formula, space group, case, method, remark, VBM depth below vacuum [eV], observed
RbPaO3, Pm-3m, (100) surface, r²SCAN, -, 4.27, -
Rb₂HgH₄(001) slab, "Pnma, No. 62", -, r²SCAN, -, 4.15, -
CsAlO(TeO₃), "Pnma, No. 62", (001) slab, r²SCAN, -, 4.63, -
Cs2CuSbSe4, I-4, (100) surface, r²SCAN, -, 4.94, -
Zr3N4, R-3m, (0001) surface, r²SCAN, -, 5.99, -
Mg₃Sn₅O₁₃(104) slab, "P1̄, No. 2", -, r²SCAN+rVV10, -, 6.95, -
CuMg₃AlTe₅(101) slab, "P2₁, No. 4", -, r²SCAN+rVV10, -, 5.34, -
MoIn26SnP26, F-43m, (110) surface, r²SCAN+rVV10, -, 5.16, -
chalcopyrite InGaAs₂(110) slab, -, -, r²SCAN+rVV10, -, 5.15, -
YAgSe₂(100) slab, "Pnma, No. 62", -, r²SCAN, -, 6.07, -
δ-Y₂Si₂O₇(100) slab, "Pnma, No. 62", -, r²SCAN, -, 7.50, -
Cs₂NdScS₄(121) slab, "P2/c, No. 13", -, r²SCAN+rVV10, 4f levels left out, 4.43, -
InGa₂Te₃(001) slab, "C2/m, No. 12", -, r²SCAN+rVV10, -, 5.19, -
Y₆WO₁₂(0001) slab, "R3̄, No. 148", -, r²SCAN+rVV10, -, 6.18, -
chalcopyrite MgSnP₂(110) slab, -, -, r²SCAN+rVV10, -, 5.69, -
AgTaO₃(101) slab, "Pnma, No. 62", -, r²SCAN, -, 5.15, -
LiAg2VO4, I-42m, (110) surface, r²SCAN, -, 6.58, -
CsSnI3, P4/mbm, (100) surface, r²SCAN+rVV10, -, 5.25, "CsSnI3 (Pnma): ionisation energy 5.63 eV (powder, He I UPS after Ar sputtering)"
PbIn₂S₄(100) slab, "Pnma, No. 62", -, r²SCAN+rVV10, -, 6.40, -
K₂In(HF₂)S₂(100) slab, "C222₁, No. 20", -, r²SCAN+rVV10, -, 6.25, -
tetragonal Al₂S₃(001) slab, -, -, r²SCAN+rVV10, -, 5.97, -
Bi₂CdO₄(001) slab, "I4/mmm, No. 139", -, r²SCAN, -, 3.71, -
Al₂SbP(110) slab, "I4̄2d, No. 122", -, r²SCAN, -, 5.48, -
BaSiF₆(112̄0) slab, "R3̄m, No. 166", -, r²SCAN+rVV10, -, 9.11, -